DFT results

HSE06 run on baddeleyite-type titania in P21/c finished: calculated min. direct gap = 3.873 eV [experimental value: TiO2 (anatase, I41/amd): smallest direct gap = 3.98 eV (experiment quoted from earlier work)]
PBEsol run on K2TeOF4 in Cmcm finished: calculated min. direct gap = 4.898 eV
PBE run on ordered AlAs0.6Sb0.4 in C2 finished: calculated min. direct gap = 1.409 eV
rVV10 run on PZT 50/50 in Pmm2, +1.2% (001) biaxial strain finished: calculated min. direct gap = 2.360 eV
HSE06@PBE run on tungsten telluride, free-standing 2D crystal (remark: doubtful: the step to a band edge, which was taken from another method's bands, may not hold here) finished: calculated min. direct gap = 1.603 eV
PBE0@PBE run on ordered Sn0.5Si0.5C in R3m finished: calculated min. direct gap = 3.705 eV
GW (G₀W₀@PBE) run on B2AlN3 in Imm2 finished: calculated min. direct gap = 4.809 eV
r²SCAN+D3(BJ) run on ordered MgS0.5Se0.5 in P-4m2, +0.8% uniaxial deformation along [001] finished: calculated min. direct gap = 3.513 eV
HSE06@PBE run on Pb2CdI6 in P3m1 finished: calculated min. direct gap = 2.797 eV
HSE06 run on yttrium(III) chloride, free-standing 2D crystal finished: calculated min. direct gap = 6.459 eV
PBEsol run on Mg2GeSiO6 in Cc, +3% [100]/[010] shear strain finished: calculated min. direct gap = 3.733 eV
HSE06 run on W3MoS8 in Pmm2 finished: calculated min. direct gap = 1.997 eV [experimental value: Mo0.25W0.75S2 (alloy, P63/mmc): optical gap = 1.9 eV (1 layer, reflectance contrast at room temperature)]
GW (G₀W₀@PBE) run on rock-salt aluminum nitride finished: calculated min. direct gap = 7.158 eV [experimental value: AlN (F-43m): smallest direct gap = 5.93 eV (film, spectroscopic ellipsometry)]
PBEsol run on Al4PSb3 in Pmm2, -1% biaxial strain in the (001) plane finished: calculated min. direct gap = 0.574 eV
HSE06@PBE run on GeSiN2O in P21, +2% uniaxial strain along [010] finished: calculated min. direct gap = 5.148 eV
HSE06@PBE run on zirconium germanate in R-3m, +1.2% [1-100]/[0001] shear strain finished: calculated min. direct gap = 6.274 eV
LAK run on ordered InP0.5As0.5 in R3m finished: calculated min. direct gap = 0.923 eV
HSE06@PBE run on GaB5P6 in P31m finished: calculated min. direct gap = 1.838 eV
PBE run on HfZr3Se8 in P-4m2, at 1 GPa finished: calculated min. direct gap = 0.317 eV
HSE06 run on MoSO6 in Pmn21 (remark: doubtful: the gap is so narrow that the bands may be crossed or inverted) finished: calculated min. direct gap = 0.563 eV
HSE03 run on PbFCl-type bismuth oxide bromide, -0.75% uniaxial deformation along [100] finished: calculated min. direct gap = 3.102 eV [experimental value: unstrained BiOBr (P4/nmm): smallest direct gap = 3.0 eV (293 K, optical absorption)]
GW (G₀W₀@PBE) run on aluminum antimonide in F-43m, +1% uniaxial deformation along [111] finished: calculated min. direct gap = 2.191 eV [experimental value: unstrained AlSb (F-43m): smallest direct gap = 2.15 eV]
vdW-DF-cx run on Mo2SSe2Te in P21/m, +2.4% (001) biaxial strain finished: calculated min. direct gap = 0.993 eV
HSE06@PBE run on KTlF4 in I4/mcm finished: calculated min. direct gap = 4.230 eV